Simulation summary

Within PBEsol, RbCl2 in I4/mmm (remark: without LO-TO splitting) is found to have a highest Γ-point phonon frequency of 357 cm^-1.

Within r2SCAN, CdBeSSe in Pmn2_1 (+2.4% biaxial strain parallel to (001), zero out-of-plane strain) (remark: without LO-TO splitting) is found to have a highest Γ-point phonon frequency of 527 cm^-1.

Ta2WNb2C5 in P3m1 was studied in PET-OMat-S (machine-learned potential) (remark: without LO-TO splitting), where its highest Γ-point phonon frequency equals 690 cm^-1.

Cu3Au-type PtNi3 (-2% equibiaxial strain in (110)) was studied in MEAM (force field) (remark: without LO-TO splitting), where its highest Γ-point phonon frequency equals 294 cm^-1.

Na2TeSOF4 in Cm was studied in PBEsol (remark: without LO-TO splitting), where its highest Γ-point phonon frequency equals 839 cm^-1.

CaI2 in P-62m was studied in PBEsol (remark: without LO-TO splitting), where its highest Γ-point phonon frequency equals 152 cm^-1.

Ti3Ru in Immm (-2% equibiaxial strain in (001)) was studied in PBEsol (remark: without LO-TO splitting), where its highest Γ-point phonon frequency equals 309 cm^-1.

Within r2SCAN, Cu2ZnSiSSe3 in Cm (remark: without LO-TO splitting) is found to have a highest Γ-point phonon frequency of 454 cm^-1.

Within BEEF-vdW, SiGe in Fmmm (at 2 GPa) (remark: without LO-TO splitting) is found to have a highest Γ-point phonon frequency of 492 cm^-1. Experiment gives Si0.5Ge0.5 (diamond-type random alloy, Fd-3m) a highest zone-centre phonon of 490 cm⁻¹ (film, 300 K, Raman scattering).

C15 NbCr2 in Fd-3m (+2.4% uniaxial strain along [110]) was studied in HSE06 (remark: doubtful: this method may have relaxed the cell to another structure than the given one; without LO-TO splitting), where its highest Γ-point phonon frequency equals 428 cm^-1.

Within r2SCAN, Ag3As11 in Cm (-1% equibiaxial strain in (001)) (remark: without LO-TO splitting) is found to have a highest Γ-point phonon frequency of 273 cm^-1.

WTiMo2S8 in P-6m2 was studied in rVV10 (remark: without LO-TO splitting), where its highest Γ-point phonon frequency equals 435 cm^-1.

Within r2SCAN, cubic BAs in F-43m (+2% biaxial strain in the (110) plane, other dimensions held) (remark: without LO-TO splitting) is found to have a highest Γ-point phonon frequency of 683 cm^-1. As measured, unstrained BAs (zinc blende, F-43m) has a highest zone-centre phonon of 697.7 cm⁻¹ (single crystal, Raman spectroscopy).

RuB in P63/mmc was studied in PBEsol (remark: without LO-TO splitting), where its highest Γ-point phonon frequency equals 756 cm^-1.

Within rVV10, Ga2Al2Te3O3 in Cm (remark: without LO-TO splitting) is found to have a highest Γ-point phonon frequency of 782 cm^-1.

BaRh2O6 in P-31m was studied in HSE06 (remark: without LO-TO splitting), where its highest Γ-point phonon frequency equals 696 cm^-1.

Ba2Br5 in Ibam (-2.25% biaxial strain parallel to (001), zero out-of-plane strain) was studied in PBEsol (remark: without LO-TO splitting), where its highest Γ-point phonon frequency equals 158 cm^-1.

Within SevenNet-0 (machine-learned potential), TiPtAu2 in Cmcm (remark: doubtful: it relaxed to a cell whose proportions differ from the given one's by over 8%; without LO-TO splitting) is found to have a highest Γ-point phonon frequency of 159 cm^-1.

Within r2SCAN, CrIr in Pmma (remark: without LO-TO splitting) is found to have a highest Γ-point phonon frequency of 275 cm^-1.

TlHCl in I4/mmm was studied in r2SCAN (remark: without LO-TO splitting), where its highest Γ-point phonon frequency equals 4358 cm^-1.

Within HSE06+D3, CH4 in C2/c (pressurized to 6 GPa) (remark: without LO-TO splitting) is found to have a highest Γ-point phonon frequency of 3249 cm^-1.

Within HSE06, Zr2WN3 in Immm (remark: without LO-TO splitting) is found to have a highest Γ-point phonon frequency of 552 cm^-1.

Sr2BiNbO6 in R-3 was studied in PBEsol (remark: without LO-TO splitting), where its highest Γ-point phonon frequency equals 731 cm^-1.

Within PET-OMat-S (machine-learned potential), Mg3SnS2Te2 in P3m1 (pressurized to 6 GPa) (remark: without LO-TO splitting) is found to have a highest Γ-point phonon frequency of 389 cm^-1.

ZrCo3Si2 in P6/mmm was studied in PET-OMat-S (machine-learned potential) (remark: without LO-TO splitting), where its highest Γ-point phonon frequency equals 475 cm^-1.

ZrNbWPd in Immm (under uniaxial strain of +2% in the [010] direction) was studied in HSE06 (remark: without LO-TO splitting), where its highest Γ-point phonon frequency equals 245 cm^-1.

SnTe in R-3m was studied in rVV10 (remark: without LO-TO splitting), where its highest Γ-point phonon frequency equals 155 cm^-1.

LiLuNiSn in F-43m was studied in SG4 (remark: without LO-TO splitting), where its highest Γ-point phonon frequency equals 389 cm^-1.

Within optB88-vdW, NbSiBi in P4/nmm (remark: without LO-TO splitting) is found to have a highest Γ-point phonon frequency of 346 cm^-1.

La2FeAlO6 in I4/m (+3% equibiaxial strain in (001)) was studied in PBEsol (remark: not the ground state; without LO-TO splitting), where its highest Γ-point phonon frequency equals 707 cm^-1.

Mg2PdAg in P4/mmm was studied in MACE-MPA-0 (machine-learned potential) (remark: without LO-TO splitting), where its highest Γ-point phonon frequency equals 248 cm^-1.

ScGaAl3N5 in Imm2 was studied in PBEsol (remark: without LO-TO splitting), where its highest Γ-point phonon frequency equals 798 cm^-1.